When double perovskite Cs₂AgInF₆ (space group Fm3̄m) is calculated with DFT-r2SCAN, the r2SCAN electronic dielectric constant is 2.51.

We ran DFT-r2SCAN on potassium germanium trichloride (space group P2₁2₁2₁) and found that its r2SCAN electronic dielectric constant is 3.11.

When Rb₂CuTaS₄ (space group C2) is calculated with DFT-r2SCAN, the r2SCAN electronic dielectric constant is 4.03.

We ran DFT-r2SCAN on scandium(III) hydroxide (space group R3̄) and found that its r2SCAN electronic dielectric constant is 3.13.

We ran DFT-r2SCAN on PaO₂Cl (space group Cmcm) and found that its r2SCAN electronic dielectric constant is 4.32.

When rubidium perrhenate (space group I4₁/a) is calculated with DFT-r2SCAN, the r2SCAN electronic dielectric constant is 2.61.

We ran DFT-r2SCAN on Na₂Sn₃O₇ (space group C2/m) and found that its r2SCAN electronic dielectric constant is 3.18.

When rock-salt silver(I) chloride is calculated with DFT-r2SCAN, the r2SCAN electronic dielectric constant is 4.63. Experiment gives it an electronic permittivity of 3.97.

When wurtzite aluminum arsenide is calculated with DFT-r2SCAN, the r2SCAN electronic dielectric constant is 8.20. As measured, AlAs (zinc-blende, F-43m) has an electronic permittivity of 8.2.

We ran DFT-r2SCAN on cubic perovskite cesium cadmium fluoride (space group Pm3̄m) and found that its r2SCAN electronic dielectric constant is 2.53.

We ran DFT-r2SCAN on InGaS₃ (space group Cmc2₁) and found that its r2SCAN electronic dielectric constant is 5.96.

We ran DFT-r2SCAN on YAcNb₂O₈ (space group I4̄) and found that its r2SCAN electronic dielectric constant is 4.23.

We ran DFT-r2SCAN on Sr₂HfO₄ (space group P2₁/c) and found that its r2SCAN electronic dielectric constant is 3.76.

We ran DFT-r2SCAN on Ba2SbCl (space group Pnma) and found that its r2SCAN electronic dielectric constant is 6.41.

We ran DFT-r2SCAN on elpasolite Cs₂NaLuF₆ and found that its r2SCAN electronic dielectric constant is 2.25.

When AcTaO₄ (space group I4₁/a) is calculated with DFT-r2SCAN, the r2SCAN electronic dielectric constant is 3.87.

We ran DFT-r2SCAN on ordered ZnTe₀.₇₅S₀.₂₅ (space group I4̄2m) and found that its r2SCAN electronic dielectric constant is 7.35.

When Rb₂NaP (space group P6₃/mmc) is calculated with DFT-r2SCAN, the r2SCAN electronic dielectric constant is 5.87.

We ran DFT-r2SCAN on Rb3AuSn2O3 (space group P-3m1) and found that its r2SCAN electronic dielectric constant is 4.58.

When Na3AlF6 (space group Fm-3m) is calculated with DFT-r2SCAN, the r2SCAN electronic dielectric constant is 1.82.

We ran DFT-r2SCAN on FrCs₃Cl₄ (space group Im3̄m) and found that its r2SCAN electronic dielectric constant is 2.81.

When Na₂GeOS₂ (space group Cmc2₁) is calculated with DFT-r2SCAN, the r2SCAN electronic dielectric constant is 3.35.

We ran DFT-r2SCAN on BaLuCuSe3 (space group Cmcm) and found that its r2SCAN electronic dielectric constant is 6.76.

When KNO (space group P1̄) is calculated with DFT-r2SCAN, the r2SCAN electronic dielectric constant is 2.53.